Computed values

tetragonal FeSi2 (P4/mmm), (001) biaxial strain, ε = -1.6% by HISS (remark: without LO-TO splitting) -> highest Γ-point phonon frequency 603 cm-1
rhombohedral ordered Hg0.8Zn0.2Se (R3m) by PET-OMat-S (machine-learned potential) (remark: without LO-TO splitting) -> highest Γ-point phonon frequency 200 cm-1
CdZn4Se2Te3 (R3m) by PBEsol (remark: without LO-TO splitting) -> highest Γ-point phonon frequency 228 cm-1
hexagonal Ta2P3 (P-6m2), in the Mo2P3 lattice by HSE06 (remark: without LO-TO splitting) -> highest Γ-point phonon frequency 677 cm-1
tetragonal CdAg2GeS4 (I-42m), +1% strain applied along the [100] axis by r2SCAN (remark: without LO-TO splitting) -> highest Γ-point phonon frequency 370 cm-1
In2O3 (R3m) by PBEsol (remark: without LO-TO splitting) -> highest Γ-point phonon frequency 592 cm-1 [measured: In2O3 (cubic bixbyite, Ia-3): highest zone-centre phonon 628 cm⁻¹ (powder, 300 K, Raman scattering)]
CaAl2Si2-type Cd2BaAs2, at 2 gigapascals by r2SCAN (remark: without LO-TO splitting) -> highest Γ-point phonon frequency 171 cm-1
monoclinic ordered HfS1.25Te0.75 (Pm), [100] axis strained by +1.6%, remaining dimensions unchanged by rVV10 (remark: without LO-TO splitting) -> highest Γ-point phonon frequency 298 cm-1
cubic Ti3Ge (Pm-3n) by PET-OMAD-S (machine-learned potential) (remark: without LO-TO splitting) -> highest Γ-point phonon frequency 283 cm-1
ScAl2N3 (P3m1), at 4 GPa by PBEsol (remark: without LO-TO splitting) -> highest Γ-point phonon frequency 785 cm-1
tetragonal AuNaK2O (P4/mmm) by PBEsol (remark: without LO-TO splitting) -> highest Γ-point phonon frequency 403 cm-1
B1 CaO, (111) biaxial strain, ε = -1.6% by r2SCAN (remark: without LO-TO splitting) -> highest Γ-point phonon frequency 302 cm-1 [measured: unstrained CaO (Fm-3m): highest zone-centre phonon 295 cm⁻¹ (infrared dielectric response)]
tetragonal SnHf3O8 (I-42m) by HSE06 (remark: without LO-TO splitting) -> highest Γ-point phonon frequency 738 cm-1
trigonal Sn2PbBa3O9 (P-3m1) by PBEsol (remark: without LO-TO splitting) -> highest Γ-point phonon frequency 726 cm-1
tetragonal InRhHf4 (P4/mmm) by PBEsol (remark: without LO-TO splitting) -> highest Γ-point phonon frequency 168 cm-1
monoclinic Pb2SrBr5Cl (Cm) by r2SCAN (remark: without LO-TO splitting) -> highest Γ-point phonon frequency 185 cm-1